r²SCAN0 run on strontium hexaferrite (SrFe12O19) finished: theoretical least direct gap = 4.48 eV; vs experiment: smallest direct gap = 1.7 eV
r²SCAN run on rutile ZnF2 (P42/mnm) (remark: the highest of several in any direction) finished: LO phonon at Γ = 506 cm⁻¹
r²SCAN+D4 run on NaTl-type LiAl finished: volume = 15.8 Å³/atom
OFR2 run on β-Mo2N finished: formation energy = -0.37 eV/atom; vs experiment: formation enthalpy = -69.61 kJ/mol (powder, 298 K, combustion calorimetry)
LAK run on orthorhombic Ba1 F4 Mn1 (Cmc21) finished: isotropic shear modulus = 23.7 GPa, isotropic Young's modulus = 62.9 GPa, isotropic Poisson's ratio = 0.330, elastic constant C11 = 147 GPa, elastic constant C12 = 43.4 GPa, elastic constant C13 = 64.4 GPa
B3LYP run on EuF3 (Pnma) finished: lattice constant a = 6.671 Å, lattice constant b = 7.092 Å, lattice constant c = 4.453 Å; vs experiment: a = 6.623, b = 7.018, c = 4.396 Å (293 K, X-ray diffraction, on the paper's own axes)
PBEsol run on Na3VB6O13 (P212121) finished: volume = 10.8 Å³/atom; vs experiment: volume = 10.77 Å³/atom (273 K, diffraction)
OFR2 run on 2H-SnS2 (P-3m1) finished: bulk modulus = 28 GPa; vs experiment: bulk modulus = 27.9 GPa